Computed values

NbRuCoAl (P4mm), biaxially strained by -2.4% in the (001) plane by r2SCAN meta-GGA → V/N 13.5 Å³ per atom
h-boron nitride, at 3 GPa by rev-vdW-DF2 → V/N 8.4 Å³ per atom; vs expt.: BN (P63/mmc) at ambient pressure: volume 9.04 Å³/atom (diffraction)